DFT results

| crystal | space group | case | functional | remark | result | lab value |
|---|---|---|---|---|---|---|
| Fe5PdNi6 | Cmmm | - | vdW-DF2 | - | total magnetic moment per atom 1.4 μ_B/atom | - |
| KRbCd2Ir2Cl12 | C2 | - | PET-OMat-S (machine-learned potential) | - | atomic volume 30 Å3/atom | - |
| CaLaIn4 | F-43m | - | DFT (PBEsol) | - | mean density of states in a window of roughly ±0.2 eV centred on EF 0.687 states/eV per atom | - |
| ordered In0.8Ga0.2As | No. 166 | - | MACE-MPA-0 (machine-learned potential) | - | softest optical mode frequency at q = 0 (negative if unstable) 41.87 cm⁻¹ | - |
| NiSi2 | Fm-3m | - | rSCAN | - | mean density of states in a window of roughly ±0.2 eV centred on EF 0.271 states/eV per atom; average band velocity magnitude at EF 7.202 10⁵ m/s | - |
| V2Al | No. 63 | - | HSE06 hybrid DFT | without LO-TO splitting | ω_max(Γ) 389 cm⁻¹ | - |
| Cu2MnGeS4 | No. 121 | - | DFT-LDA | - | mean density of states in a window of roughly ±0.2 eV centred on EF 0.104 states/eV per atom; spin polarisation near the Fermi level 7.26 %; largest on-site spin moment 4.111 Bohr magnetons | Cu2MnGeS4 (Pmn21): ordered moment = 4.3 μB (for Mn, neutron diffraction) |
| HfVF6 | I4/mmm | - | r²SCANh | - | computed band-gap energy 3.5 eV | - |
| BaAuZn2Pb | No. 107 | - | r2SCAN meta-GGA | - | atomic volume 25 Å3/atom | - |
| Ti3Nb2Mo2 | No. 12 | - | MACE-MPA-0 (machine-learned potential) | without LO-TO splitting | ω_max(Γ) 238 cm⁻¹ | - |
| Ba2In7Sn | No. 115 | external pressure of 2 GPa | r2SCAN meta-GGA | - | volume change -4.304 % | - |
| Ti6SiC2F6 | No. 162 | - | rev-vdW-DF2 | - | atomic volume 12 Å3/atom | - |